First-principles data

formula; symmetry; system; method; result; lab value
CdI₄Pb; C2/m; -; r2SCAN+rVV10; "density 5.82 g/cm³; energy above competing phases 16 meV/atom; cohesive energy 2.41 eV/atom"; -
Ca₂O₁₂Rb₂W₃; P2₁3; -; r2SCAN meta-GGA; "density 4.28 g/cm³; energy above competing phases 47 meV/atom; cohesive energy 5.99 eV/atom"; -
Li5Si2; R-3m; -; r2SCAN meta-GGA; net magnetic moment 0.0 μB per atom; -
MoO₃·H₂O; P2₁; -; r2SCAN+D4; net magnetic moment 0.0 μB per atom; -
BH₄Li; Cc; NSP calculation; r2SCAN meta-GGA; computed band gap 7.1 eV; -
Ni3CoO4; R-3m; -; r2SCAN+U; "largest atomic moment 2.58 μB; magnetisation 0.16 T; lead of parallel spins over the best other order -98 meV per magnetic atom"; -
beta-O₉P₂Zr₂; -; -; r2SCAN meta-GGA; static dielectric constant 11; -
Ba₂H; P4̄m2; -; r2SCAN with spin-orbit coupling; mean spin splitting at the Fermi level in r2SCAN 17 meV; -
rock-salt LuS; Fm-3m; -; r2SCAN meta-GGA; "density 8.92 g/cm³; energy above competing phases -16 meV/atom; cohesive energy 5.71 eV/atom; states at Fermi level 0.41 per eV per atom"; -
Co₃Hf; Pm3̄m; -; r2SCAN meta-GGA; "density 11.61 g/cm³; energy above competing phases 156 meV/atom; cohesive energy 5.22 eV/atom; states at Fermi level 1.04 per eV per atom"; -
ThSn; Fm-3m; -; r2SCAN+rVV10; "density 8.91 g/cm³; cohesive energy 5.54 eV/atom; states at Fermi level 0.279 per eV per atom"; -
OsTcZr₂; P4/mmm; -; r2SCAN meta-GGA; net magnetic moment 0.0 μB per atom; -
Ca₃Se₅Sn₂; R3̄m; -; r2SCAN+rVV10; volume 26 Å³ per atom; -
HfLi₂O₃; C2/m; -; r2SCAN+rVV10; computed band gap 5.1 eV; -
BaO₃Te; R3c; -; HSE06 hybrid DFT; computed band gap 4.6 eV; BaO3Te (P21/m): optical gap = 3.8 eV (from a Tauc plot for direct transitions, at an unstated temperature, by diffuse reflectance, on a powder)
RbTaO3; R3m; -; r2SCAN meta-GGA; volume 13 Å³ per atom; RbTaO3 (C2/m): volume = 16.53 Å³/atom (diffraction)